compound & space group & case & lab value & functional & remark & result \\
\hline
SrMg2Pd & Cmcm, #63 & - & a = 4.364 Å (single crystal, single-crystal X-ray diffraction, on the paper's own axes) & r2SCAN meta-GGA & - & density 3.974 g/cm³; mean distance to the nearest neighbour 2.872 Å; lattice constant a 4.427 Å; lattice constant b 11.31 Å; lattice constant c 8.100 Å; mean distance from the Pd site to its 9 nearest neighbours 2.946 Å \\
Mo10B4AsP & I422, #97 & +2% [100] uniaxial strain & - & HSE06 hybrid DFT & - & volume 12 Å³/atom \\
LaTiNO2 & Pmma, #51 & - & - & DFT (PBEsol) & - & volume 12 Å³/atom \\
Cs2GeI4 & I4/mmm, #139 & - & - & r2SCAN meta-GGA & without LO-TO splitting & highest zone-center phonon 88 cm-1 \\
C22H2F10O2Se3 & P-1, #2 & - & - & HSE06+D3(BJ) & doubtful: the cell isn't fully relaxed & electron effective mass 5.91 m_e \\
CdAlBr5 & Immm & - & - & PET-MAD-S 1.6 (machine-learned potential) & - & formation energy -1.1 eV/atom \\
BaCrO4 & I41/a & -1.5% uniaxial strain along [100], other dimensions held & - & TM & - & electron effective mass 3.59 m_e \\
Ba2CuNi3P8 & P-4m2, #115 & - & - & GAM & - & density of states within about 0.4 eV of the Fermi level 0.321 states/eV per atom \\
Y3NbO7 & Cmcm, #63 & biaxial ε∥ = +2.4%, (001) plane & - & r2SCAN meta-GGA & doubtful & electron effective mass 1.45 m_e \\
CO2 & P4_2/mnm, #136 & P = 1 GPa & - & sX-LDA & - & calculated band gap 7.9 eV \\
Pd5PbAs & P4/mmm, #123 & biaxial ε∥ = -1.6%, (001) plane & - & r2SCAN meta-GGA & - & strain normal to the (001) plane 1.988 % \\
WCo3CuAl3 & P4mm, #99 & - & - & MACE-MPA-0 (machine-learned potential) & - & elastic constant C44 117.9 GPa; Poisson's ratio (Hill average) 0.389 \\
Al5PAs3Sb & C222 & C2 order with 40% unlike pairs & - & HSE06 hybrid DFT & doubtful: a label or description may not fit the structure that was computed & calculated band gap 1.6 eV \\
PtGe & P6_3/mmc, #194 & lattice fixed to that of ZrGe & unstrained PtGe (B31, Pnma): band gap = 0 eV (a metal, no gap) & HSE06 hybrid DFT & - & calculated band gap 0.0 eV \\
Ni7Si & Fm-3m & -1.2% uniaxial strain along [111] & - & DFT (PBEsol) & - & lattice constant a 6.911 Å; density 8.835 g/cm³; mean distance to the nearest neighbour 2.431 Å; shortest distance from Ni to its first shell of neighbours 2.431 Å; longest distance from Ni to its first shell of neighbours 2.456 Å; mean transverse strain 0.316 % \\
AgAuSn & F-43m, #216 & - & - & WC & - & formation energy -0.1 eV/atom \\